Computed values

Task: estimate the r²SCAN result for TaTiSi4 [F222, No. 22].
Answer: resistivity ρ at 300 K 11.9 uOhm cm

Task: estimate the HSE06 result for ZrLiSe2 [P-3m1, No. 164] (uniaxially strained by +0.75% along [0001]).
Answer: calculated electronic band gap 0.00 eV

Q: What does HSE06 give for Pb2Mg2S3Se [R3m, No. 160]?
A: The atomic volume is 29.2 Å^3/atom.

Q: What does PBEsol give for Zr2Ti3VO2 [Imm2] (-1.2% uniaxial strain along [010]) (remark: without LO-TO splitting)?
A: The top zone-centre optical mode is 549 cm⁻¹.

Task: estimate the Stillinger-Weber (force field) result for Cd6Hg2Se5Te3 [P3m1].
Answer: shear modulus (VRH average) 22.94 GPa, polycrystalline Young's modulus (Hill) 59.37 GPa, elastic stiffness constant C11 79.01 GPa, elastic stiffness constant C12 33.09 GPa, elastic stiffness constant C13 30.57 GPa and elastic stiffness constant C33 85.68 GPa

Task: estimate the HSE06 result for LaMgAg2In2 [P-3m1].
Answer: elastic stiffness constant C33 64.92 GPa, elastic stiffness constant C44 23.36 GPa, νH 0.329, isotropic aggregate VP 3.603 km s⁻¹, aggregate shear-wave velocity VS 1.819 km s⁻¹ and ΘD (elastic) 210.2 K

Task: estimate the r2SCAN+SOC result for MnCrB2 [Amm2].
Answer: total magnetic moment per atom 0.71 μB per atom

Q: What does PET-OMat-S (machine-learned potential) give for Hf2Au3Ag [P4mm]?
A: The frequency of the lowest Γ-point optical mode (negative values denote imaginary frequencies) is 60.89 cm⁻¹.

Q: What does LDA give for HgCd2S2Se [P1, No. 1]?
A: The atomic volume is 20.8 Å^3/atom.

Task: estimate the HSE06 result for Ga6N4PAs [P3m1, No. 156] (remark: doubtful: it includes the strain energy of another functional's geometry).
Answer: heat of formation -0.27 eV per atom

Task: estimate the HSE06 result for GaK2F5 [P4/mmm, No. 123].
Answer: electron effective mass 0.58 m₀

Q: What does PET-OMat-S (machine-learned potential) give for RuCa4N4 [P-1, No. 2]?
A: The atomic volume is 15.5 Å^3/atom.

Q: What does r²SCAN give for LiCsH2 [R3m, No. 160]?
A: The heat of formation is -0.10 eV per atom.

Task: estimate the r²SCAN result for MgLiP [F-43m, No. 216] (in the LiMgAs lattice).
Answer: calculated electronic band gap 1.96 eV
Experiment gives unstrained MgLiP (F-43m) an optical gap of 2.43 eV (taken as a direct gap, at an unstated temperature).

Q: What does GAM give for potassium nitrite [C2, No. 5]?
A: The frequency of the lowest Γ-point optical mode (negative values denote imaginary frequencies) is 70.83 cm⁻¹, the average high-frequency dielectric constant is 2.096 and the static refractive index n(0) averaged over directions is 1.448.
In experiments on KNO2 (R-3m), the refractive index is 1.4 (at 589 nm, along c).

Q: What does optB88-vdW give for Ti3Te2 [I4/mmm, No. 139] (in the Hf3Te2 lattice)?
A: The DOS within ~0.2 eV of EF is 1.008 states/eV per atom.